Simulation summary

Cu2Pt3 in R-3m by MEAM (force field) → elastic stiffness coefficient c44 44.35 GPa, isotropic Poisson ratio (VRH) 0.379, polycrystalline P-wave velocity 4.111 km/s, transverse acoustic velocity v_T in polycrystalline form 1.815 km/s, elastic-constant Debye temperature T_D 252.6 K
C2H6N4Se2 in P2_1/c, under 3 GPa pressure by HSE06+D3 → crystal density 2.888 g/cm³, mean distance to the closest neighbouring atom 1.182 Å, min. H–1NN distance 1.020 Å, largest H–ligand distance in the first coordination shell 1.031 Å, relative volume change -12.56 %
InRhU in P-62m, under biaxial strain of +1% in the (0001) plane by HSE06 → mean density of states in a window of roughly ±0.2 eV centred on E_F 0.624 states/eV per atom, spin polarization near E_F 9.78 %, max. atomic spin moment m_s 2.070 μB
C12H4Br4Se2S4 in P-1, same cell size and shape as C12H4I4Se2S4 by HSE06 → calculated E_g 0.19 eV
Hf3Ti3Ru4Ir2 in P4/mmm by r2SCAN-L → calculated E_g 0.00 eV
trigonal selenium by rev-vdW-DF2 (remark: doubtful: it relaxed to a cell whose proportions differ from the given one's by over 8%) → VRH shear modulus G 17.32 GPa, polycrystalline Young's modulus (Hill) 42.75 GPa, elastic stiffness coefficient c11 34.24 GPa, elastic stiffness coefficient c12 9.81 GPa, elastic stiffness coefficient c13 26.39 GPa [observed: shear modulus = 9 GPa, Young's modulus = 23.4 GPa (hexagonal, isotropic average from single-crystal elastic constants, ultrasonics), C11 = 18.6 GPa (trigonal, single crystal, 298 K), C12 = 7.1 GPa (hexagonal, single crystal, 300 K), C13 = 26.2 GPa (hexagonal, single crystal, 300 K)]
AlCu2AuMg4 in C2/m by PBEsol → elastic-constant Debye temperature T_D 271.5 K
KRhBr6 in R-3 by r2SCAN → mean atomic volume 28.2 Å³/atom
PtMo3B4 in Pmmm, uniaxial strain ∥ [100]: +1.5% by PBEsol (remark: doubtful: two programs disagree under PBEsol) → extinction coefficient at 589 nm 3.626, extinction coefficient at 193 nm 2.145
FeC6Ge2N6 in P-3 by HSE06 (remark: doubtful: the cell's symmetry or starting geometry may have kept it from a lower structure) → calculated minimum direct band gap 5.372 eV
SnAu2Sb in Pmc2_1 by HSE06 → calculated E_g 0.00 eV
PdAg2O2 in Immm by BEEF-vdW → mean atomic volume 14.2 Å³/atom [observed: volume = 13.56 Å³/atom (diffraction)]
triclinic tetrathiafulvalene (C6H4S4), under 4 GPa pressure by r2SCAN+D3(BJ) → mean atomic volume 11.8 Å³/atom [observed: C6H4S4 (P-1) at ambient pressure: volume = 14.46 Å³/atom (100 K, diffraction)]
BeZn3N2O in P4/mmm by MACE-MPA-0 (machine-learned potential) → mean atomic volume 10.4 Å³/atom
MoWAs2Br2 in P3m1, under biaxial strain of -1% in the (0001) plane by r2SCAN+rVV10 → average electron effective mass 0.47 m_e
InTiCl6 in R-3 by PBEsol → mean atomic volume 23.3 Å³/atom
magnesium hexafluorozirconate in Fm-3m by HISS → calculated E_g 10.41 eV
In2Sc2SeS5 in Cm by r2SCAN+D3(BJ) → average electron effective mass 0.25 m_e
BiBa3As4 in Immm, uniaxial strain ∥ [001]: +1.5% by HISS (remark: doubtful) → mean density of states in a window of roughly ±0.2 eV centred on E_F 0.187 states/eV per atom
GaAlPt2Rh in Cmmm by PBEsol → mean density of states in a window of roughly ±0.2 eV centred on E_F 0.243 states/eV per atom
ZnPtLa2Mg4 in Amm2 by PET-OMAD-S (machine-learned potential) → mean atomic volume 23.3 Å³/atom
PdMnFe2 in Fm-3m, under 10 GPa pressure by MS-PBEl (remark: doubtful: the cell isn't fully relaxed) → mean atomic volume 12.1 Å³/atom
Pt4NbS4Se6 in P3m1 by rev-vdW-DF2 → mean density of states in a window of roughly ±0.4 eV centred on E_F 0.302 states/eV per atom
Pd3Au8 in C2/m by EAM (force field) → VRH shear modulus G 33.07 GPa, polycrystalline Young's modulus (Hill) 93.27 GPa, isotropic Poisson ratio (VRH) 0.410, polycrystalline P-wave velocity 3.521 km/s, transverse acoustic velocity v_T in polycrystalline form 1.375 km/s, elastic-constant Debye temperature T_D 182.8 K